formula, space group, system, functional, remark, result, measured
Ni9PtFe2, No. 164, "(0001)-oriented surface, 18.6 Å thick", DFT (r2SCAN), -, net spin moment 1.12 μ_B/atom, -
WNbGe2Si2, No. 38, "(010)-oriented surface, 7.0 Å thick", DFT-PBE, -, electronic DOS in a window of about ±0.2 eV centered on the Fermi energy 0.704 states/eV per atom, -
Ni2KSe2, No. 139, "(100)-oriented surface, 5.8 Å thick", DFT-PBEsol, -, E_surf 0.52 J m-2, -
GeSi2N4, Cc, "B substituting for Si (site 2 of 2), 1 in 8", LAK, -, total magnetization of the cell 1 μB; largest atomic spin magnetic moment 0.108 μB, -
PtPdS2, No. 25, "(110)-oriented surface, 6.0 Å thick", DFT-PBE, doubtful: it includes the strain energy of another functional's geometry, E_surf 0.61 J m-2, -
Cu3Co, No. 225, -, EAM (force field), -, elastic modulus C11 120.6 GPa; elastic modulus C12 135.8 GPa; elastic modulus C44 86.85 GPa, -
Nb2CN, No. 156, "neutral H_i defect, cell size N_atoms = 36", r2SCAN+rVV10, -, electronic DOS in a window of about ±0.4 eV centered on the Fermi energy 0.521 states/eV per atom, -
WMoTe4, -, "sheet, under +0.8% of biaxial strain in its plane", DFT (LDA), -, computed max. energy gap near E_F 1.012 eV; computed highest occupied to lowest unoccupied eigenvalue gap 1.012 eV, -
Sn9Se16Cl2, No. 12, mid pair, DFT (LDA), doubtful: it includes the strain energy of another functional's geometry, pair interaction energy (negative = attractive) -0.029 eV, -
InSc2N3, No. 164, "neutral Vac_N defect (site 2 of 4), cell size N_atoms = 36", DFT-PBE, -, mean outward displacement of first-shell atoms from the defect site 0.025 Å; largest displacement magnitude among host-lattice atoms 0.056 Å, -
CuNiRu2, No. 166, -, PET-OMat-S (machine-learned potential), -, atomic volume 12.8 Å3/atom, -
GeSi5C5Sn, No. 156, -, LAK, -, electronic DOS in a window of about ±0.4 eV centered on the Fermi energy 0.146 states/eV per atom, -
NbYO4, No. 13, -, DFT-PBE, -, effective mass of electrons 1.85 m_e, -
ZrSiC2, No. 156, "vanadium atom occupying a zirconium lattice site (site 3 of 3), 11.1% V-doped", DFT (r2SCAN), doubtful, total magnetization of the cell 0.342 μB; largest atomic spin magnetic moment 0.145 μB, -
Zr3TaSi4, No. 6, -, DFT (r2SCAN), doubtful: it includes the strain energy of another functional's geometry, enthalpy of formation -0.83 eV/atom, -
IrCoSi2, P21, -, PET-OMat-S (machine-learned potential), -, lowest zone-centre optic mode frequency (negative when imaginary) 86.50 cm⁻¹, -
spinel Cr2ZnSe4, -, -, hybrid DFT (HSE06), -, net spin moment 0.86 μ_B/atom, "saturation moment per atom 0.8571 μB (spinel, 2 K, magnetisation)"
AlIn2PAs2, No. 8, -, HSE06@PBE, -, "computed direct gap E_g,dir 1.096 eV", -
SnSi3, P3m1, "(11-20) surface, 8.0 Å film, hydrogen-capped", LAK, -, E_vac − E_CBM 2.98 eV, -
Ge5Si3C2, No. 8, -, DFT-PBEsol, doubtful: it includes the strain energy of another functional's geometry, enthalpy of formation 0.33 eV/atom, -
MgAg2, Cmcm, "(001) surface, 7.1 Å film", DFT-PBE, "doubtful: the k-mesh, or the interpolation on it, may be too coarse", WF 4.25 eV, -
CoTe, P63/mmc, "Fe substituting for Co, 12.5% Fe", DFT-PBE, "doubtful: the average over energy may be far from the value at the Fermi level itself, and can even change the other way", electronic DOS in a window of about ±0.4 eV centered on the Fermi energy 0.872 states/eV per atom, -
Sn2HfS3Se3, -, 2D slab, hybrid DFT (HSE06), doubtful, ionization potential 6.58 eV, -
PdSe, No. 84, "Sb_Pd defect (site 2 of 3), 1 out of 16", DFT-PBEsol, -, cell length a 6.753 Å; unit-cell edge length c 6.964 Å; average distance from the impurity site to the 4 nearest atoms 2.713 Å; change in cell volume per atom 1.961 %, -
Ga3Zr, No. 139, -, PET-OMat-S (machine-learned potential), -, enthalpy of formation -0.48 eV/atom, -
CrMgO4, No. 63, -, DFT-PBEsol, -, cell length a 5.479 Å; cell length b 8.340 Å; unit-cell edge length c 6.376 Å, "a = 5.497, b = 8.368, c = 6.147 Å (diffraction, on the paper's own axes)"
Ge2BiSbTe5, No. 8, "(010)-oriented surface, 9.1 Å thick", DFT-PBEsol, -, WF 4.66 eV, -
HgCd3SeTe3, No. 160, "(11-20)-oriented surface, 6.8 Å thick", DFT-PBEsol, -, E_vac − E_CBM 3.98 eV, -
HfTi2NbN4, P-1, "neutral N vacancy (next to 2 Hf, 1 Nb and 3 Ti), 32-atom cell, from the pure elements", DFT (r2SCAN), -, formation enthalpy 2.98 eV, -
NbTiB2, No. 31, "(100)-oriented surface, 4.6 Å thick", DFT-PBE, -, nearest-neighbor distance averaged over all atoms 2.041 Å; film thickness (nucleus to nucleus) 3.098 Å; minimum atomic pair distance r_min 1.746 Å, -
ZnMg2O3, No. 164, "neutral Vac_O defect (next to 6 Mg), 24-atom cell, μ_i = μ_i(pure element)", MACE-MPA-0 (machine-learned potential), -, formation enthalpy 7.36 eV, -
SnCuNi2, No. 40, "(100)-oriented surface, 8.5 Å thick", DFT-PBE, -, electronic DOS in a window of about ±0.2 eV centered on the Fermi energy 0.746 states/eV per atom, -